| crystal | symmetry | system | theory | remark | result | expt. |
|---|---|---|---|---|---|---|
| MoNi | R-3m | - | MACE-MPA-0 (machine-learned potential) | doubtful: the cell is unstable against strain in DFT | C44 58.57 GPa; ν_VRH 0.418; aggregate compressional wave velocity V_P 5.196 km/s; isotropic aggregate V_S 1.950 km/s; Debye temperature Θ_D from the average sound velocity 277.3 K | - |
| K4Na2Mn2O7 | P2_1/c | - | r²SCAN | - | maximum local spin moment 2.600 μ_B | - |
| Sb2Te3 | - | 2D sheet, ε_biax = -0.5% in plane | r²SCAN | - | calculated minimum vertical band gap 1.017 eV | - |
| Pb2TiSnO6 | Fm-3m | - | GGA-PBE | - | m_e* 0.30 m_e | - |
| In3GaTe4 | - | sheet, -1.5% biaxial strain in its plane | HSE | - | calculated VBM–CBM gap 2.2 eV | - |
| ordered Mg0.5Zn0.5O | P3m1 | (10-10) in-plane biaxial strain of -3% | r2SCAN+D4 | - | m_h* (harmonic average over directions) 1.260 m_e | - |
| double perovskite Cs2NaYCl6 | - | - | HSE06@PBE | - | calculated VBM–CBM gap 6.7 eV | - |
| GeBiSbTe4 | P2 | -1.2% biaxial strain in the (001) plane | GGA-PBE | - | ΔE vs. the undeformed cell 1.434 meV per atom; avg. in-plane stress (+ = tension) -0.526 GPa | - |
| MgMn2V2O8 | Amm2 | - | PBE+U | - | enthalpy of formation -2.4 eV atom⁻¹ | - |
| YSc2GaN4 | R3m | - | PET-MAD-S 1.6 (machine-learned potential) | - | C44 98.47 GPa | - |
| ordered Si0.25Ge0.75O2 | C2 | uniaxial [010] strain of +1% | GGA-PBE | - | m_e* 0.50 m_e | - |
| HfSiN2O | Cc | - | GGA-PBEsol | - | lowest zone-centre optic mode frequency (negative when imaginary) 108.8 cm⁻¹ | - |
| YGaN2 | P3m1 | - | GGA-PBE | doubtful | m_h* (harmonic average over directions) 1.721 m_e | - |
| CoPdGe | P4/nmm | - | SevenNet-0 (machine-learned potential) | - | modulus of rigidity (Hill average) 31.45 GPa; E_Hill 88.65 GPa; C11 174.9 GPa; C12 144.6 GPa; C13 141.7 GPa; C33 305.0 GPa | - |
| ordered GaSe0.5S0.5 | P-6m2 | - | HSE06@PBE | - | calculated minimum vertical band gap 1.768 eV | - |
| CdTe | P6_3mc | - | GGA-PBEsol | - | density ρ 5.810 g/cc; mean nearest-neighbour (NN) spacing 2.813 Å; lattice parameter a 4.594 Å; cell length c 30.02 Å; ⟨d⟩ from the Te site to its 4 NNs 2.814 Å | CdTe (sphalerite, F-43m): density 5867 kg/m³ |
| ScYO3 | R3c | -2.25% uniaxial strain along [0001] | LDA | - | m_h* (harmonic average over directions) 1.269 m_e; ΔE vs. the undeformed cell 3.143 meV per atom; uniaxial normal stress (compression negative) -3.368 GPa | - |
| Au3Ag2In2Sn2 | Imm2 | - | SevenNet-0 (machine-learned potential) | without LO-TO splitting | highest optical phonon frequency at Γ 136 cm⁻¹ | - |
| WGeSi | Cm | uniaxial [001] strain of +0.8% | GGA-PBEsol | - | maximum first-shell bond length around tungsten 2.732 Å; mean transverse strain ε_trans -0.147 % | - |
| vacancy-ordered double perovskite Cs2SnCl6 | - | +2.4% [001] uniaxial strain, lateral dimensions fixed | LDA | - | ΔE vs. the undeformed cell 1.354 meV per atom; uniaxial normal stress (compression negative) 0.625 GPa | - |
| Sr3HfSnO7 | I4mm | (001) in-plane biaxial strain of +0.75% | MACE-MPA-0 (machine-learned potential) | - | ΔE vs. the undeformed cell 1.334 meV per atom; avg. in-plane stress (+ = tension) 1.889 GPa | - |
| ZrNbCN | P4/mmm | P4/mmm site ordering, fraction of unlike pairs = 33% | PET-OMAD-S (machine-learned potential) | - | energy difference ΔE with respect to the P4mm arrangement having 17% dissimilar-atom pairs -14.74 meV per atom | - |
| β-tridymite SiO2 | P6_3/mmc | - | rVV10 | - | calculated minimum vertical band gap 4.987 eV | SiO2 (P42/mnm): optical gap 8.75 eV (single crystal, 290 K, optical absorption threshold) |
| PbSnO3 | P4mm | - | GW (G0W0 from PBE) | - | calculated VBM–CBM gap 2.1 eV | PbSnO3 (Fd-3m): band gap 2.8 eV (powder, UV-vis diffuse reflectance) |